[r2SCAN+rVV10] PbScF₅ (space group P4/nmm, #129): atomic volume = 13.1 Å^3/atom
[r2SCAN] TiPtZn2 (space group F-43m): E_form = -0.60 eV/atom
[PBE] Fe₃Zn (space group Pm3̄n, #223): atomic volume = 12.2 Å^3/atom
[r2SCAN+rVV10] KMgBe₃N₃ (space group P3̄1m, #162): ρ_calc = 2.52 g/cm3, energy above the convex hull of competing phases = 215 meV atom⁻¹, cohesive energy per atom = 4.45 eV/atom
[HSE06] BaCuTeF (space group P4/nmm, #129): theoretical band-gap energy = 2.01 eV; vs lab value: band gap 2.3 eV
[r2SCAN+rVV10] LiBaBi (space group Pnma, #62): atomic volume = 32.0 Å^3/atom
[the learned potential PET-MAD (on structures that it relaxed and DFT didn't)] Ti4C2N (space group C2/m), ion: Cu, by: interstitial: migration energy of interstitial copper from a machine-learned potential = 1.30 eV, energy barrier for interstitial copper migration in three dimensions from a machine-learned interatomic potential = 5.65 eV
[constrained RPA (on PBEsol's bands without spin)] melanothallite (Cu₂OCl₂): constrained-RPA on-site interaction U for the frontier d manifold = 2.4 eV, U/W (cRPA, frontier d bands) = 1.65, ratio of the intersite electron-transfer energy cost to the hopping-induced orbital broadening = 1.85